Calculated properties

Compound  Symmetry  Case  Theory  Result  experiment
kesterite Cu2MnSnS4  -  on the lattice of Cu2MgSnS4  HSE06  magnetic moment 0.6 μB/atom  unstrained Cu2MnSnS4 (I-42m): saturation moment per atom = 0.5875 μB (in a saturating field, 1.4 K, vibrating-sample magnetometry)
BiGaF6  R-3  -  DD-r2SCANH+SOC  calculated smallest valence-to-conduction band gap at the same k-point 8.300 eV  -